First-principles data

compound & space group & method & result & experiment \\
\hline
orthorhombic scandium oxyfluoride (ScOF) & Pca2_1, #29 & r2SCAN, on the structure from r2SCAN, of the electrons alone, at long wavelengths & r2SCAN refractive index 1.888; Δn (r2SCAN) 0.186 & - \\
trigonal Sb2SeS2 & P3m1, #156 & HSE06 hybrid DFT & theoretical smallest direct band-gap energy Eg,dir 0.87 eV & Sb2SeS2 (alloy, Pnma): band gap 1.42 eV (film, optical transmission) \\
monoclinic Ca5MgP4 & Pm, #6 & r2SCAN, of the electrons alone, at long wavelengths & Δn 0.065; refractive index n 2.564 & - \\
monoclinic Cs2AuNbS4 & P2_1/m, #11 & r2SCAN+rVV10 & ΔEf -1.20 eV per atom & - \\